Simulation summary

With r2SCAN, we obtain for CsGaTiO4 (space group Pna21, no. 33) an atomic volume of 19 Å³/atom. With r2SCAN+rVV10, we obtain for 6H-BN (space group P63mc) a magnetic moment per atom of 0.0 μB/atom. With r2SCAN+U, we obtain for CuVO3 (space group C2/m) a G of 31 GPa and a tensile modulus of 85 GPa. With r2SCAN, we obtain for Ni3Te (space group I4/mmm, no. 139) an atomic volume of 16 Å³/atom. With r2SCAN, we obtain for KSm3Ni2Cu6Si6As2 (space group P-4m2, no. 115) a K0 of 70 GPa. With r2SCAN+U, we obtain for NiAl5O9 (space group Cc, no. 9) (remark: the magnetic order is undecided) a maximum local magnetic moment of 1.04 Bohr magnetons, a magnetic polarization J of 0.09 T and a ferromagnetic stabilization energy relative to the lowest competing magnetic order of 1 meV per magnetic atom. Calculations on Sc2Hf8Sn2N9 (space group P4/mmm, no. 123) with r2SCAN yield a K0 of 183 GPa. Calculations on ordered Sc0.0625Ga0.9375N (space group I-43m, no. 217) with HSE06 yield a calculated bandgap of 3.2 eV. Calculations on a (1 1 1)-oriented L12 Ni3Ge surface with RPBE (remark: on (111), nearest to Ge and Ni) yield a dissociative chemisorption energy of CO2 with fragments on neighbouring sites at the RPBE level of 0.49 eV. Calculations on the neutral O vacancy (V(O)) in ordered BaHf0.5Ti0.5O3 (space group Fm-3m, no. 225) with r2SCAN yield a vacancy-induced change in total magnetic moment of 1.82 Bohr magnetons. With HSE06, we obtain for PbTi(PO4)2 (space group C2/c, no. 15) a calculated direct gap Eg^dir of 4.25 eV and a calculated electronic band gap Eg with SOC included of 4.22 eV. Calculations on NaCo3Se3 (space group P63/m, no. 176) with r2SCAN yield an atomic volume of 19 Å³/atom. With HSE06, we obtain for CsTaWN4 (space group I-4, no. 82) a calculated bandgap of 2.3 eV. Calculations on lead monoselenide (space group Cmcm, no. 63) with HSE06 yield a calculated bandgap of 1.2 eV. In experiments on PbSe (phase not stated), the band gap is 0.27 eV (300 K, direct, at L point). Calculations on Mg3AsP (space group P3m1, no. 156) with r2SCAN yield a crystallographic density Dx of 2.94 g/cm3, a ΔE vs. competing phases of 39 meV per atom and a cohesive energy of the solid of 3.05 eV per atom. With r2SCAN+rVV10, we obtain for Ca6Cd2As2S5 (space group R-3m) an atomic volume of 23 Å³/atom. With r2SCAN+rVV10, we obtain for K2ZnZrSe3S (space group Cm, no. 8) an atomic volume of 25 Å³/atom. Calculations on the (121) surface of PbSi9O20 (space group I-4) with r2SCAN (remark: perhaps lowered by a distortion) yield a surface energy per unit area of 1.4 J/m^2. With HSE06, we obtain for Li2TeCl6 (space group P-31m, no. 162) a calculated bandgap of 3.4 eV. With r2SCAN+U, we obtain for AuWSbO6 (space group C2/c, no. 15) a crystallographic density Dx of 7.93 g/cm3 and a ΔE vs. competing phases of 77 meV per atom. With r2SCAN, we obtain for a (0 1 0)-oriented Ti8Nb3SbO26 surface (space group P1, no. 1) an adsorption energy E_ads of NH3 on a surface metal or metalloid cation of -1.96 eV. With r2SCAN, we obtain for Pt2Hf7N6 (space group P63/mmc) a K0 of 220 GPa. With PET-MAD corrected by r2SCAN+U, by classical dynamics, we obtain for SrBi2O4 (space group C2/m) (element: O, temperature: 1200, vacancies: 2) a log₁₀ of the oxygen self-diffusion coefficient (or its upper limit) from molecular dynamics with a DFT-corrected interatomic potential at 1200 K with 2% of O sites vacant of -5.60 cm²/s, a log₁₀ σ_O (ionic, 1200 K, 2% of O sites vacant, value or upper limit) of -0.34 log₁₀ of S/cm and an activation energy for O diffusion with 2% O vacancies from MD with a DFT-corrected potential of 0.62 eV. Calculations on Er4Ir3Pt9 (space group Pm-3m, no. 221) with r2SCAN yield a K0 of 206 GPa. With r2SCANh, we obtain for Ca8HgGe15O40 (space group P1, no. 1) an atomic volume of 11 Å³/atom. With r2SCAN+U, we obtain for CoFe7Si4O16 (space group Pc, no. 7) a K0 of 140 GPa. Calculations on Pb31PdSe32 (space group C2/m, no. 12) with HSEsol yield an atomic volume of 28 Å³/atom. With PBEsol, we obtain for TiTaCo (space group I4mm, no. 107) an atomic volume of 14 Å³/atom. With r2SCAN, we obtain for Sn(SO4)F2 (space group P21/c, no. 14) a G of 25 GPa and a tensile modulus of 63 GPa. With a hybrid's calculation of manganese's light (HSE06 ΔSCF on r2SCAN+U's structure, scaled to measurement), we obtain for Ba2Mg3F10 (space group C2/m, no. 12) a Mn²⁺ emission energy of 2.02 eV. Calculations on LuAg6ScSb4S12 (space group R3, no. 146) with r2SCAN+rVV10 yield a formation energy from the elements of -0.6 eV per atom. Calculations on FeW7Se15S (space group Cm, no. 8) with r2SCAN+rVV10 (remark: the magnetic order is undecided) yield a magnetic moment per atom of 0.1 μB/atom.